Calculated properties

- SrMg₂H₆ (No. 162): PET-MAD-S 1.6 (machine-learned potential) (remark: without LO-TO splitting) highest optical phonon frequency at Γ 1353 cm⁻¹
- Cu₃Al₃SeS₅ (No. 157): DFT (PBEsol) (remark: without LO-TO splitting) highest optical phonon frequency at Γ 498 cm⁻¹
- Zr₄NiCu (No. 123): EAM (force field) (remark: without LO-TO splitting) highest optical phonon frequency at Γ 215 cm⁻¹
- orthorhombic black elemental phosphorus, -1.5% axial strain in the [100] direction: DFT-LDA (remark: without LO-TO splitting) highest optical phonon frequency at Γ 475 cm⁻¹; vs measured: unstrained P (orthorhombic A17 black phosphorus, Cmce): highest zone-centre phonon = 467 cm⁻¹ (Raman)
- Pt₂B (No. 194), +2.25% [0001]/[112̄0] shear strain: PET-OMat-S (machine-learned potential) (remark: without LO-TO splitting) highest optical phonon frequency at Γ 474 cm⁻¹
- NbVW₂ (No. 225): HSE06 hybrid DFT (remark: without LO-TO splitting) highest optical phonon frequency at Γ 280 cm⁻¹
- GaPSe₄ (No. 112): PET-OMat-S+D3(BJ) (machine-learned potential) (remark: doubtful: it relaxed to a cell whose proportions differ from the given one's by over 8%; without LO-TO splitting) highest optical phonon frequency at Γ 421 cm⁻¹
- magnesium hafnate (MgHfO₃) (No. 161): DFT (PBEsol) (remark: without LO-TO splitting) highest optical phonon frequency at Γ 761 cm⁻¹
- KAuSe₂ (No. 127), (100)-plane biaxial strain: -2%: DFT (PBEsol) (remark: without LO-TO splitting) highest optical phonon frequency at Γ 232 cm⁻¹; vs measured: unstrained KAuSe2 (P4/mbm): highest zone-centre phonon = 231 cm⁻¹ (far-infrared absorption)
- CdPdNiIn (No. 216): SOGGA11 (remark: without LO-TO splitting) highest optical phonon frequency at Γ 153 cm⁻¹
- B8P5Sb3 (Pm): r2SCAN meta-GGA (remark: without LO-TO splitting) highest optical phonon frequency at Γ 808 cm⁻¹
- SiGeO₄ (No. 1): DFT (PBEsol) (remark: without LO-TO splitting) highest optical phonon frequency at Γ 1086 cm⁻¹